compound, space group, system, theory, remark, result, lab value
SiP, #164, -, DSH, -, computed widest gap near the Fermi level 1.124 eV; computed gap between filled and empty levels 1.124 eV, SiP (Cmc21): band gap 1.71 eV
orthorhombic KNbO₃, -, -, mBEEF, -, computed widest gap near the Fermi level 2.495 eV; computed gap between filled and empty levels 2.495 eV, -
rhombohedral Al₄C₃, -, "Ag-on-Al substitution (site 1 of 2), site fraction 1/16", r2SCANh, doubtful, computed widest gap near the Fermi level 0.577 eV; net spin moment of the cell 0.500 μB; largest spin moment on one atom 0.085 μB, undoped Al4C3 (R-3m): band gap 3.0 eV (approximate value)
MnB₂TiO₆, #148, "Al-on-B substitution, Al doping level: 12.5%", hybrid DFT (HSE06), -, computed widest gap near the Fermi level 3.281 eV; computed gap between filled and empty levels 3.281 eV; net spin moment of the cell 20 μB; largest spin moment on one atom 4.477 μB, -
YGaAl6N8, P-42m, -, DFT (LDA), -, computed widest gap near the Fermi level 2.601 eV; computed gap between filled and empty levels 2.601 eV, -
Sc₄CdZnO₈, #216, "neutral vacant O site (next to 1 Cd and 3 Sc), periodic cell with 28 atoms", DFT (PBEsol), -, computed widest gap near the Fermi level 1.680 eV; computed gap between filled and empty levels 1.680 eV, -
AcCN₂F, #11, -, hybrid DFT (HSE06), -, computed widest gap near the Fermi level 4.715 eV; computed gap between filled and empty levels 4.715 eV, -
PbCd₃Se₃Te, #25, -, DD-r2SCANH, -, computed widest gap near the Fermi level 2.338 eV; computed gap between filled and empty levels 2.338 eV, -
tetragonal Zn₃P₂, -, -, SCAN0, -, computed widest gap near the Fermi level 1.919 eV; computed gap between filled and empty levels 1.919 eV, "band gap 1.5 eV (300 K, direct)"
Zn2STe, R3m, "neutral Te vacancy (site 2 of 2), 32-atom cell", hybrid DFT (HSE06), -, computed widest gap near the Fermi level 1.018 eV; computed gap between filled and empty levels 1.018 eV, undoped ZnS0.5Te0.5 (alloy): band gap 2.36 eV
Ga₃PAs₂, #6, "neutral antisite Ga on the As sublattice (site 2 of 4), periodic cell with 24 atoms", hybrid DFT (HSE06), -, computed widest gap near the Fermi level 0.638 eV; computed gap between filled and empty levels 0.000 eV, -
Cd₅HgSe₆, #146, "Sb-on-Se substitution (site 3 of 4), site fraction 1/12", DFT (r2SCAN), -, computed widest gap near the Fermi level 0.412 eV; computed gap between filled and empty levels 0.000 eV, -
2H-LiTaS₂, -, -, HSE06@PBE, -, computed widest gap near the Fermi level 1.086 eV; computed gap between filled and empty levels 1.086 eV, -
wurtzite BeO, -, "Ru-on-Be substitution, Ru doping level: 5.56%", DD-r2SCANH, "doubtful: the run may have ended in a false, metastable or unconverged electronic or spin state", computed widest gap near the Fermi level 2.322 eV; computed gap between filled and empty levels 0.000 eV, undoped BeO (P63mc): band gap 10.4 eV
Ba₂Lu₂O₅, #46, "neutral vacant O site (site 3 of 3), periodic cell with 36 atoms", hybrid DFT (HSE06), -, computed widest gap near the Fermi level 2.481 eV; computed gap between filled and empty levels 1.390 eV, -
TiS₃, #11, -, HSE06+D3(BJ), -, computed widest gap near the Fermi level 1.061 eV; computed gap between filled and empty levels 1.061 eV, "band gap 0.9 eV (77 K, photocurrent spectroscopy)"